Computed values

| compound | space group | case | functional | result | lab value |
|---|---|---|---|---|---|
| K₂Cd₂OSe₂ | C2/m, no. 12 | -1.5% biaxial strain in the (010) plane | SevenNet-0 (machine-learned potential) | lowest optical phonon at the zone centre (negative if imaginary) 57.50 cm⁻¹ | - |
| VPd2Cu | P4/mmm | - | PET-OMAD-S (machine-learned potential) | energy of formation -0.21 eV per atom | - |
| NbRh intermetallic | P4/mmm, no. 123 | -0.8% biaxial strain in the (100) plane | BEEF-vdW | volume 15.9 Å³ per atom | unstrained NbRh (P4/mmm): volume 15.38 Å³/atom (diffraction) |
| Co₄Al₃Si (cobalt aluminum silicide) | Im3̄m, no. 229 | - | PBEsol | volume 11.0 Å³ per atom | - |
| c-BN | - | +1% uniaxial strain along [001] | HSE06 | calculated band gap 5.83 eV | unstrained BN (zincblende, F-43m): band gap 6.4 eV (300 K) |
| Hf2Pt2ZnHg | C2/m | +1.6% biaxial strain in the (001) plane, other dimensions held | r2SCAN | density of states within about 0.2 eV of the Fermi level 0.354 states/eV per atom; energy relative to the unstrained cell 10.05 meV/atom; mean in-plane stress, positive in tension 5.429 GPa | - |
| KCdCl₂Br | P4/mmm, no. 123 | - | r2SCAN | volume 29.6 Å³ per atom | - |
| Hf₃NbN₄ (hafnium niobium nitride) | Pmm2, no. 25 | - | LDA (VWN) | density of states within about 0.2 eV of the Fermi level 0.587 states/eV per atom | - |